DFT results

According to DFT-PBEsol, FeCoPtNi [Pmmm, No. 47] (+2% (001) biaxial strain, out-of-plane dimension fixed) has a magnetic moment of 1.40 μB/atom. As measured, unstrained FeCoPtNi (alloy, Fm-3m) has a saturation moment per atom of 1.452 μB (50 K, isothermal magnetization).
At the PBE+U level, AgMnRhO4 [Imma, No. 74] shows a magnetic moment of 0.43 μB/atom.
At the DFT-PBE level, MnNi6Ge6 [P6/mmm, No. 191] shows a magnetic moment of 0.00 μB/atom.
At the HSEsol level, BaFe2TiO6 [R3] (+2% uniaxial strain along [0001], other dimensions held) shows a magnetic moment of 0.00 μB/atom.
At the optB86b-vdW level, PbVGe2 [P4/mmm, No. 123] shows a magnetic moment of 0.39 μB/atom.
At the DFT-PBE level, L12 Ni3Fe shows a magnetic moment of 1.22 μB/atom. In experiments on it, the saturation moment per atom is 1.183 μB (magnetic induction).
At the DFT-PBE level, Nb3FeAl2C [Fd-3m] shows a magnetic moment of 0.00 μB/atom.
At the DFT-PBEsol level, In2MnFeO6 [P-6m2, No. 187] shows a magnetic moment of 0.85 μB/atom.
At the rSCAN level, Cs2CuF6 [Fm-3m, No. 225] (under biaxial strain of -1.5% in the (001) plane) shows a magnetic moment of 0.11 μB/atom.
At the optB86b-vdW level, BaMnSb2 [I4/mmm, No. 139] (under uniaxial strain of -1.5% in the [001] direction) shows a magnetic moment of 0.00 μB/atom.
At the TPSS level, MnNiP [P-62m, No. 189] (under biaxial strain of +3% in the (0001) plane) shows a magnetic moment of 0.79 μB/atom.
At the DFT-PBE level, BiVS4 [P-6m2, No. 187] (magnetic ordering: ferromagnetic) shows a magnetic moment of 0.12 μB/atom.
At the PBE+U level, Mn2Ni2Nb2O9 [P-3c1, No. 165] shows a magnetic moment of 0.00 μB/atom.
At the PBE+U level, Sr2MnGa2O6 [Cmce, No. 64] shows a magnetic moment of 0.45 μB/atom.
At the SCAN level, nickel (Ni) shows a magnetic moment of 0.75 μB/atom. When it is measured, the saturation moment per atom is 0.6 μB (fcc).
According to WC, rutile vanadium(IV) oxide (ferromagnetic (101) planes stacked antiferromagnetically) has a magnetic moment of 0.00 μB/atom.
According to DFT (LDA), YCo4B [P6/mmm] has a magnetic moment of 0.50 μB/atom. Measurements on it find a saturation moment per atom of 0.442 μB (CeCo4B type, 4.2 K).
At the DFT-PBE level, ReMn5Pt2 [P4/mmm] (+1.5% biaxial strain in the (001) plane) shows a magnetic moment of 0.49 μB/atom.
At the r2SCAN+rVV10 level, cobalt monoaluminide (CoAl) [R-3m, No. 166] (under biaxial strain of -0.5% in the (0001) plane) shows a magnetic moment of 0.84 μB/atom.
At the LAK level, TiVO4 [I-4m2, No. 119] (12 GPa) shows a magnetic moment of 0.17 μB/atom.
At the PBE+U level, Ba3CoNbO7 [Aea2] shows a magnetic moment of 0.00 μB/atom.
According to DFT-PBEsol, Sr2TiRuO6 [I4/m, No. 87] (lattice fixed to that of Sr2HfRuO6) has a magnetic moment of 0.19 μB/atom.
At the DFT (r2SCAN) level, tetragonal perovskite PbVO3 (ferromagnetic (001) planes stacked antiferromagnetically) shows a magnetic moment of 0.00 μB/atom.
According to DFT-PBEsol, RbKRhF6 [F-43m, No. 216] (under uniaxial strain of -1.5% in the [001] direction) has a magnetic moment of 0.11 μB/atom.
According to DFT-PBEsol, Rb2NiO2 [I4/mmm, No. 139] has a magnetic moment of 0.40 μB/atom.
At the PBE+D3(BJ) level, VNbS2Se2 [P3m1, No. 156] shows a magnetic moment of 0.15 μB/atom.
According to DFT-PBEsol, L10 NiPt has a magnetic moment of 0.51 μB/atom. In the lab, NiPt (disordered, Fm-3m) shows a saturation moment per atom of 0.25 μB (disordered, vibrating sample magnetometer).
At the revPBE level, Co2NiMn [I4/mmm, No. 139] shows a magnetic moment of 1.74 μB/atom.
At the DFT-PBE level, Fe4V4Si7 [I4/mmm, No. 139] shows a magnetic moment of 0.00 μB/atom.
At the WC level, MoVSe4 [Cmmm] shows a magnetic moment of 0.06 μB/atom.
According to DFT-PBE, KYCrO3 [Imm2, No. 44] (remark: not the ground state) has a magnetic moment of 0.53 μB/atom.
At the rSCAN level, Mn3Sn [I4/mmm, No. 139] shows a magnetic moment of 0.28 μB/atom.